Calculations on delafossite CuCrO2 with BLYP (remark: in its own antiferromagnetic order) yield a magnetic moment per atom of 0.0 Bohr magnetons per atom.

Calculations on zinc-blende GaP [F-43m] with LAK (remark: without LO-TO splitting) yield a highest phonon wavenumber at q = 0 (without LO–TO splitting) of 351 1/cm. When GaP (F-43m) is measured, the highest zone-centre phonon is 366 cm⁻¹ (300 K, infrared reflectivity).

Calculations on orthorhombic RhGe [Pnma] with BLYP yield a length of lattice vector a of 5.715 angstrom, a lattice parameter b of 3.641 angstrom and a c-axis lattice parameter of 6.438 angstrom. Experimentally, it has a = 5.704, b = 3.215, c = 6.504 Å (orthorhombic MnP-type, Pnma setting, single crystal X-ray diffraction, on the paper's own axes).

Calculations on hexagonal Mo5Ge3 [P63/mcm] with BLYP yield a magnetic moment per atom of 0.0 Bohr magnetons per atom.

Calculations on fluorite-type BaF2 with DFT (LDA) yield a TO phonon wavenumber at the Brillouin zone centre of 200 1/cm. In experiments on it, the zone-centre TO phonon is 184 cm⁻¹ (fluorite, 298 K).

Calculations on orthorhombic Ba3GeS5 [Pnma] with DFT (PBEsol) yield a cell volume per atom of 27 A^3/atom. As measured, it has a volume of 27.49 Å³/atom (296 K, diffraction).

Calculations on orthorhombic HgCdSBr [Cmmm] with DFT (r2SCAN) yield a length of lattice vector a of 9.670 angstrom, a lattice parameter b of 16.811 angstrom and a c-axis lattice parameter of 5.472 angstrom.

Calculations on cubic Mn3Si [Fm-3m] with AM05 yield a spin contribution to the Mn magnetic moment of 1.90 Bohr magnetons. In the lab, it shows an ordered moment of 1.7 μB (DO3, for Mn, B site, neutron diffraction).

Calculations on IrSb3 [Im-3] with r²SCAN+D3 yield a length of lattice vector a of 9.282 angstrom. In the lab, it shows a = 9.253 Å.

With revPBE, we obtain for BiCu3S3 [P212121] a calculated direct band gap of 0.92 eV. As measured, BiCu3S3 (P212121) has a smallest direct gap of 1.18 eV (film, 80 K, optical absorption onset).

With r²SCANh, we obtain for thortveitite-type Mn2P2O7 [C2/m] a spin contribution to the Mn magnetic moment of 4.25 Bohr magnetons.

With vdW-DF3-opt2, we obtain for chalcopyrite AgGaS2 [I-42d] a longitudinal sound speed of 4.41 km s⁻¹, a transverse sound speed cT of 1.99 km s⁻¹ and a TD of 237 K. As measured, it has a Debye temperature of 255 K (single crystal).

With BEEF-vdW, we obtain for BeSO4 [I-4] an E_form of -1.8 eV atom⁻¹. As measured, it has a formation enthalpy of -2.0818 eV/atom (298 K).

Calculations on rock-salt NbC [Fm-3m] with SCAN yield a polycrystalline shear modulus G of 217 GPa, an E (polycrystalline average) of 529 GPa, an orientation-averaged Poisson's ratio of 0.220, a stiffness matrix element C11 of 690 GPa, a stiffness matrix element C12 of 127 GPa and a stiffness matrix element C13 of 127 GPa. Experimentally, it has a shear modulus of 188 GPa (B1, 300 K), a Young's modulus of 580 GPa, a Poisson's ratio of 0.22 (experiment of Brown et al. 1966), a C11 of 620 GPa (rock salt, single crystal) and a C12 of 200 GPa (rock salt, single crystal).

Calculations on LiCa3OsO6 [R-3c] with MS2 (remark: in its own antiferromagnetic order) yield a magnetic moment per atom of 0.0 Bohr magnetons per atom.

With G0W0@r²SCAN, plus r²SCAN's shift by spin-orbit coupling, we obtain for tetragonal BaWO4 (on the r2SCAN structure) a calculated VBM–CBM gap of 7.3 eV.

With DFT (PBE), we obtain for corundum-type Ti2O3 [R-3c] a calculated VBM–CBM gap of 0.0 eV. Experimentally, it has a band gap of 0.1 eV (α, approximate value).

With DFT (r2SCAN), we obtain for monoclinic TeCl4 [C2/c] an energy of cohesion of 2.21 eV atom⁻¹. Experiment gives TeCl4 (C2/c) a cohesive energy of 2.11 eV per atom (heats of formation).

With hybrid DFT (HSE06), we obtain for fluorite CdF2 [Fm-3m] a stiffness matrix element C33 of 182 GPa, a stiffness matrix element C44 of 19.6 GPa and a stiffness matrix element C66 of 19.6 GPa. Experimentally, it has a C44 of 21.75 GPa (fluorite, single crystal, 300 K, ultrasonic).

Calculations on zinc-blende HgSe [F-43m] with rVV10 yield an E_form of -0.1 eV atom⁻¹. Experimentally, HgSe (F-43m) has a formation enthalpy of -57.011 kJ/mol, or -0.29544 eV/atom (α, 298 K).

With MS2, we obtain for 1T-TiSe2 [P-3m1] (remark: without LO-TO splitting) a highest phonon wavenumber at q = 0 (without LO–TO splitting) of 309 1/cm.

Calculations on LaVO4 [P21/c] with BLYP yield a calculated VBM–CBM gap of 3.4 eV. Experimentally, it has an optical gap of 3.4 eV (roughly, from a Tauc plot that assumes an indirect gap, at room temperature, by diffuse reflectance, on a polycrystal).

Calculations on NaCl-type RbBr with MS2 yield a bulk modulus of 14 GPa. When RbBr (Fm-3m) is measured, the bulk modulus is 13.7 GPa (295 K, average of room-temperature measurements in Landolt-Börnstein).

Calculations on orthorhombic GdPd [Cmcm] with PBE0 yield a cell volume per atom of 23 A^3/atom. Experimentally, it has a volume of 22.41 Å³/atom (diffraction).